First-principles data

PtHfSSe3 (P3m1), under 3 GPa; rVV10; mean density of states in a window of roughly ±0.2 eV centred on E_F 0.144 states/eV per atom
In (I4/mmm), -1.5% biaxial strain in the (100) plane; rev-vdW-DF2; mean density of states in a window of roughly ±0.2 eV centred on E_F 0.425 states/eV per atom; mean carrier speed at the Fermi energy 15.30 10⁵ m/s; unscreened plasma energy averaged over polarisation directions 10.15 eV; orientation-averaged ρλ product 7.602 10⁻¹⁶ Ω m²; avg. in-plane stress (+ = tension) -0.940 GPa; vs experiment: unstrained In (I4/mmm): plasma energy 10.9 eV (unrestricted Drude plus two-Lorentz fit)
Ni5Ag2 (I4/mmm); HSE06 (remark: doubtful: the cell isn't fully relaxed); mean density of states in a window of roughly ±0.2 eV centred on E_F 0.447 states/eV per atom; DOS spin polarization near E_F -52.01 %; largest single-site spin moment (m_max) 0.949 μB
AlHfTi6 (P-6m2); r2SCAN+SOC; mean density of states in a window of roughly ±0.2 eV centred on E_F 0.816 states/eV per atom
IrCu (P4/nmm); r²SCAN; mean density of states in a window of roughly ±0.2 eV centred on E_F 0.642 states/eV per atom; mean carrier speed at the Fermi energy 3.673 10⁵ m/s; unscreened plasma energy averaged over polarisation directions 4.883 eV; unscreened plasma energy in the basal plane 4.856 eV; ħω_p,c 4.937 eV; orientation-averaged ρλ product 9.996 10⁻¹⁶ Ω m²
TaHfNbC3 (Imm2), constrained to the VHfTaC3 lattice; HSE06; mean density of states in a window of roughly ±0.2 eV centred on E_F 0.226 states/eV per atom
Sn3RhLa (I4mm); PBEsol; mean density of states in a window of roughly ±0.2 eV centred on E_F 0.369 states/eV per atom; VRH shear modulus G 28.89 GPa; E_Hill 77.90 GPa; C11 137.7 GPa; C12 53.62 GPa; C13 63.94 GPa
AgTiZr (P4/mmm), constrained to the ZrTiCu lattice; r2SCAN+SOC; mean density of states in a window of roughly ±0.2 eV centred on E_F 0.494 states/eV per atom
CdNaCs2F6 (Fm-3m), ε_biax = +3.6% in the (001) plane; WC; mean density of states in a window of roughly ±0.2 eV centred on E_F 0.865 states/eV per atom
AlCuMg (Cmcm); GAM (remark: doubtful: it relaxed to a cell whose proportions differ from the given one's by over 8%); mean density of states in a window of roughly ±0.2 eV centred on E_F 0.356 states/eV per atom
Cu4RhNb (F-43m); r2SCAN-L; mean density of states in a window of roughly ±0.2 eV centred on E_F 0.317 states/eV per atom
NbS (P-6m2); optB88-vdW; mean density of states in a window of roughly ±0.2 eV centred on E_F 0.651 states/eV per atom; mean carrier speed at the Fermi energy 5.353 10⁵ m/s
Zn3Pt2Sr (P6/mmm); r²SCAN; mean density of states in a window of roughly ±0.2 eV centred on E_F 0.335 states/eV per atom; unscreened plasma energy averaged over polarisation directions 6.418 eV; unscreened plasma energy in the basal plane 5.087 eV; ħω_p,c 8.474 eV; orientation-averaged ρλ product 11.13 10⁻¹⁶ Ω m²; ρλ perpendicular to the c-axis 15.63 10⁻¹⁶ Ω m²
Ru, uniaxial [11-20] strain of -1.5%; HSE06; mean density of states in a window of roughly ±0.2 eV centred on E_F 0.620 states/eV per atom; mean carrier speed at the Fermi energy 8.300 10⁵ m/s; uniaxial stress σ (positive in tension) -9.764 GPa
NiTiSi4 (R-3m); HSE12s; mean density of states in a window of roughly ±0.2 eV centred on E_F 0.273 states/eV per atom
MnFe2Ge (Fm-3m); vdW-DF-cx; mean density of states in a window of roughly ±0.2 eV centred on E_F 1.036 states/eV per atom; mean carrier speed at the Fermi energy 1.362 10⁵ m/s; DOS spin polarization near E_F 94.94 %; largest single-site spin moment (m_max) 2.534 μB
Au2NaCl3 (I4/mmm), constrained to the NaAg2Cl3 lattice; PBEsol; mean density of states in a window of roughly ±0.2 eV centred on E_F 0.248 states/eV per atom
AlCd2 (P-62m); r²SCAN (remark: doubtful); mean density of states in a window of roughly ±0.2 eV centred on E_F 0.326 states/eV per atom
GaCuPdBa (R3m); MS1; mean density of states in a window of roughly ±0.2 eV centred on E_F 0.571 states/eV per atom; mean carrier speed at the Fermi energy 5.312 10⁵ m/s
InCu3 (Pm-3m); r2SCAN+rVV10; mean density of states in a window of roughly ±0.2 eV centred on E_F 0.278 states/eV per atom; mean carrier speed at the Fermi energy 11.83 10⁵ m/s
CuIrTi (Cmcm); LDA (VWN); mean density of states in a window of roughly ±0.2 eV centred on E_F 0.430 states/eV per atom
Au3Ru (Cmmm); LDA; mean density of states in a window of roughly ±0.2 eV centred on E_F 0.739 states/eV per atom; mean carrier speed at the Fermi energy 3.741 10⁵ m/s
CuAu2SbS4 (I-42m), constrained to the Ag2CuSbS4 lattice; r2SCAN+SOC; mean density of states in a window of roughly ±0.2 eV centred on E_F 0.320 states/eV per atom
LaY2Sn (P4/mmm); WC; mean density of states in a window of roughly ±0.2 eV centred on E_F 1.385 states/eV per atom
In4NAs3 (Amm2), ε_biax = -2.25% in the (001) plane; LDA; mean density of states in a window of roughly ±0.2 eV centred on E_F 0.152 states/eV per atom
Heusler AlCo2Nb, strained +4.5% in shear between [001] and [110]; WC; mean density of states in a window of roughly ±0.2 eV centred on E_F 0.329 states/eV per atom; mean carrier speed at the Fermi energy 3.220 10⁵ m/s; DOS spin polarization near E_F 65.61 %; largest single-site spin moment (m_max) 1.018 μB; vs experiment: unstrained AlCo2Nb (Fm-3m): ordered moment 0.67 μB (for Co)
Al2GaPdLa (Imm2); mBEEF; mean density of states in a window of roughly ±0.2 eV centred on E_F 0.456 states/eV per atom
PtPd2Ta (P4/mmm); HSE06; mean density of states in a window of roughly ±0.2 eV centred on E_F 1.056 states/eV per atom; mean carrier speed at the Fermi energy 2.830 10⁵ m/s
IrMnTe4 (P2/m); rVV10; mean density of states in a window of roughly ±0.2 eV centred on E_F 0.481 states/eV per atom; DOS spin polarization near E_F 1.25 %; VRH shear modulus G 19.14 GPa; E_Hill 50.37 GPa; largest single-site spin moment (m_max) 3.171 μB; ν (Hill average) 0.316
W2N (R-3m), under 8 GPa; SCAN+rVV10; mean density of states in a window of roughly ±0.2 eV centred on E_F 0.529 states/eV per atom; mean carrier speed at the Fermi energy 4.155 10⁵ m/s
Mn2Ge (P63/mmc); LDA; mean density of states in a window of roughly ±0.2 eV centred on E_F 1.114 states/eV per atom; DOS spin polarization near E_F -24.31 %; largest single-site spin moment (m_max) 2.393 μB
hexagonal Sc3In (P63/mmc); vdW-DF-cx; mean density of states in a window of roughly ±0.2 eV centred on E_F 1.927 states/eV per atom